DFT results

Within DFT-HSE06, cubic TlRb2AsF6 in No. 225 is found to have a calculated energy gap of 3.4 eV.
hexagonal ordered In0.5Ga0.5S in No. 186 was studied in DFT-HSE06, where its calculated energy gap equals 2.0 eV.
Within DFT-HSE06, monoclinic Ta3K2Br9 in No. 12 is found to have a calculated energy gap of 1.8 eV.
Within DFT-r2SCAN, orthorhombic TaTiZr2P2 in No. 71 is found to have a calculated energy gap of 0.0 eV.
TlMgCl3 in Pm-3m was studied in DD-RSH-CAM with spin-orbit coupling, where its calculated energy gap equals 6.2 eV.
rhombohedral AlGeTe in No. 166 was studied in r2SCAN+D4, where its calculated energy gap equals 0.9 eV.
rhombohedral ZnZrB2O6 in No. 148 was studied in DD-r2SCANH with spin-orbit coupling, where its calculated energy gap equals 7.2 eV.
orthorhombic PtI2 in No. 58 was studied in DFT-HSE06, where its calculated energy gap equals 2.0 eV.
OsB in P63/mmc was studied in DFT-r2SCAN, where its calculated energy gap equals 0.0 eV.
cubic TiMgLi6N4 in No. 215 was studied in DFT-HSE06, where its calculated energy gap equals 4.0 eV.
Ca2IrH5 in I4mm was studied in DFT-r2SCAN, where its calculated energy gap equals 1.0 eV.
monoclinic Li2GeSiO5 in No. 8 was studied in DFT-HSE06, where its calculated energy gap equals 5.6 eV.
Within DFT-HSE06, Li4CuCl5 in I4/mmm is found to have a calculated energy gap of 3.5 eV.
monoclinic ZnLiI5 in No. 5 was studied in DFT-HSE06, where its calculated energy gap equals 1.9 eV.
tetragonal Ir3Y4Cl2 in No. 139 was studied in r2SCAN+rVV10, where its calculated energy gap equals 0.0 eV.
monoclinic WPbO4 in No. 9 was studied in DFT-HSE06, where its calculated energy gap equals 3.4 eV. Measurements on WPbO4 (scheelite, I41/a) find a band gap of 3.9 eV.
Within HSE06 with spin-orbit coupling, monoclinic Pt4HgS5 in No. 15 is found to have a calculated energy gap of 2.0 eV.
Within DFT-r2SCAN, rhombohedral Na5Sb2 in No. 166 is found to have a calculated energy gap of 0.0 eV.
Pb2Bi2SiO4(PO4)2 in I212121 was studied in r2SCAN+rVV10, where its calculated energy gap equals 2.9 eV.
rhombohedral ScSrS2 in No. 166 was studied in DFT-r2SCAN, where its calculated energy gap equals 0.0 eV.
rhombohedral CsLuC2O6 in No. 166 was studied in DFT-HSE06, where its calculated energy gap equals 5.9 eV.
tetragonal IrMo in No. 123 was studied in DFT-r2SCAN, where its calculated energy gap equals 0.0 eV. Experimentally, IrMo (Pmma) has a band gap of 0 eV (a metal, no gap).
2H-PbI2 in P-3m1 (start: r²SCAN) was studied in GW (G0W0@r2SCAN), where its calculated energy gap equals 3.5 eV. When it is measured, the band gap is 2.6 eV (300 K).
tetragonal BeAs2 in No. 98 was studied in DFT-HSE06, where its calculated energy gap equals 1.5 eV.
Within DFT-HSE06, trigonal AlPbIO6 in No. 149 is found to have a calculated energy gap of 3.4 eV.
Within G0W0 with spin-orbit coupling, Ba2NF in R-3m is found to have a calculated energy gap of 2.1 eV.
orthorhombic Cu5Cs2Se4 in No. 63 was studied in r2SCAN+rVV10, where its calculated energy gap equals 0.0 eV.
Within DFT-HSE06, hexagonal KGeAs in No. 186 is found to have a calculated energy gap of 0.9 eV.
Within DFT-HSE06, defect chalcopyrite Al2CdSe4 is found to have a calculated energy gap of 3.1 eV. Experiment gives Al2CdSe4 (I-4) a band gap of 3.08 eV (13 K, optical energy gap).
WOI4 in I4/m was studied in DFT-HSE06, where its calculated energy gap equals 0.1 eV.
cubic La3PSe3 in No. 221 was studied in evGW0, where its calculated energy gap equals 1.4 eV.
perite (BiPbO2Cl) was studied in G0W0 with spin-orbit coupling, where its calculated energy gap equals 3.2 eV. Experimentally, it has an optical gap of 2.45 eV (at an unstated temperature, by diffuse reflectance, on a powder).